Simulation summary

With PBE, we obtain for a sheet of FeBr2 (+4% biaxial strain in its plane) a calculated energy gap of 0.00 eV.
Calculations on CaZrO2I2 in P4mm (at 2 GPa) with GW (G₀W₀@PBE) yield a calculated energy gap of 2.45 eV.
With LDA, we obtain for PbHg4S5 in Imm2 (-1% biaxial strain in the (100) plane) a calculated energy gap of 0.97 eV.
Calculations on LiAg2Al in #123 with BLYP yield a calculated energy gap of 0.00 eV.
With PBE+D3, we obtain for Ba2PbSnO6 in #87 (pressure: 6 GPa) a calculated energy gap of 0.48 eV.
With PBE+D3(BJ), we obtain for zirconium silicon telluride (ZrSiTe) in #129 ((100)-plane biaxial strain: +0.5%) a calculated energy gap of 0.00 eV.
Calculations on CoAuGeSi in #31 with PBEsol yield a calculated energy gap of 0.00 eV.
With optB88-vdW, we obtain for RhPt in #123 ((110)-plane biaxial strain: +1.6%) a calculated energy gap of 0.00 eV.
With HSE06, we obtain for GaAl3As3Bi in #160 a calculated energy gap of 0.16 eV.
With HSE06, we obtain for AuGaS2 in #187 (at the lattice parameters of TlGaS2) a calculated energy gap of 0.00 eV.
With PW91, we obtain for cesium silver indium chloride double perovskite ((001)-plane biaxial strain: +3%) a calculated energy gap of 0.92 eV.
Calculations on Si3GeSn2 in Imm2 with PBEsol yield a calculated energy gap of 0.17 eV.
With r²SCAN, we obtain for FeCo2Pd in #12 a calculated energy gap of 0.00 eV.
Calculations on Ge3SO6 in #63 (pressure: 2 GPa) with rev-vdW-DF2 yield a calculated energy gap of 2.74 eV.
With r2SCAN+rVV10, we obtain for InGaN2 in #156 a calculated energy gap of 0.66 eV. When In0.5Ga0.5N (alloy, wurtzite, P63mc) is measured, the band gap is 1.75 eV (film, 295 K, optical absorption).
Calculations on ZnGa6SiN8 in #6 (pressure: 6 GPa) with PBEsol yield a calculated energy gap of 1.82 eV.